DFT results

Crystal & Symmetry & System & Functional & Remark & Result & observed \\
\hline
alpha-CsCl & - & +1.5% biaxial strain parallel to (001) & PET-OMat-S (machine-learned potential) & without LO-TO splitting & highest-frequency Γ mode without LO–TO splitting 67 1/cm & CsCl (Pm-3m): highest zone-centre phonon = 101 cm⁻¹ (film, far-infrared transmission) \\
dhcp La & P63/mmc & started as P63/mmc & GGA-PBE & doubtful & mean Fermi velocity ⟨v_F⟩ 2.340 10⁵ m/s & - \\
TaMoGe2Si2 & Cm & - & WC & doubtful: it includes the strain energy of another functional's geometry & enthalpy of formation -0.36 eV per atom & - \\
orthorhombic SnSi₃CGe₃ & Amm2 & +2% [010] uniaxial strain & GGA-PBEsol & - & lattice parameter a 3.627 angstrom; b-axis lattice constant 8.382 angstrom; unit-cell edge length c 9.694 angstrom; crystal density 4.878 g cm⁻³; mean nearest-neighbour distance 2.234 angstrom; minimum first-shell coordination distance d_min of Ge 2.391 angstrom & - \\
K4AgAuSbAs & Cm & +0.75% biaxial strain in the (001) plane & PET-OMAD-S (machine-learned potential) & - & strain energy E_s 0.373 meV/atom; average in-plane normal stress (+ tensile, − compressive) 0.257 GPa & - \\
hexagonal Mn₃Pt₁₂Al intermetallic & P6̄m2 & - & GGA-PBE & - & atomic volume 15.1 Å^3/atom & - \\
bcc Co & - & - & MEAM (force field) & doubtful: the cell is unstable against strain in DFT & bulk elastic modulus 197 GPa & Co (hcp, P63/mmc): bulk modulus = 186 GPa \\
orthorhombic Pd₂Au intermetallic & Cmcm & at a pressure of 8 GPa & optB88-vdW & - & atomic volume 15.5 Å^3/atom & - \\